Calculated properties

Q: What does r2SCAN+rVV10 give for Sr2MgTi3O9 (P4/mmm)?
A: The volume is 11.5 A^3/atom.

Task: estimate the r²SCAN result for the (001) facet of nickel(II) tellurite (NiTeO3) (Pnma).
Answer: γ_surf 0.44 J m⁻²

Q: What does r²SCAN give for the (20-1) surface of Co3Sn4 (C2/m) (remark: on the first side of (20−1), nearest to Co)?
A: The H2O dissociation barrier relative to the adsorbed molecule at the r2SCAN level is 0.85 eV, the r²SCAN barrier height Eb for dissociative chemisorption of gaseous H2O is 0.34 eV, the adsorption energy ΔE_ads of H2O dissociated into neighboring fragments, calculated with r2SCAN is -0.66 eV and the r2SCAN transition-state energy for H2O dissociation is 0.336 eV.

In experiments on CdGa2O4 (Fd-3m), the band gap is 3.5 eV (powder, diffuse reflectance).
Task: estimate the r²SCAN result for spinel CdGa2O4 (Fd-3m).
Answer: calculated band gap 2.31 eV

Q: What does r2SCAN+rVV10 give for Li3Mg5PbSb3 (R3m)?
A: The elastic shear modulus is 30 GPa and the modulus of elasticity is 73 GPa.

Task: estimate the r²SCAN result for the (111) facet of Mn3Pt5 (Cmmm).
Answer: γ_surf 2.04 J m⁻²

Q: What does optB86b-vdW give for TaBSe (R-3m)?
A: The volume is 15.0 A^3/atom.

Q: What does r²SCAN give for Gd3Co2Ge7 (Cmmm)?
A: The E_form is -0.56 eV/atom.

Task: estimate the r2SCAN+rVV10 result for Ba2Hf3S8 (C2/m).
Answer: volume 26.9 A^3/atom

Q: What does r²SCAN give for the (001) facet of Ba3Zn3Ga2 (Cmcm)?
A: The γ_surf is 0.50 J m⁻².

Q: What does r2SCAN+rVV10 give for LaZrTa3O11 (P6_322)?
A: The E_form is -3.43 eV/atom.

Q: What does DD-RSH-CAM give for magnesium metasilicate orthopyroxene?
A: The calculated Eg^dir − Eg (DD-RSH-CAM) is 0.00 eV.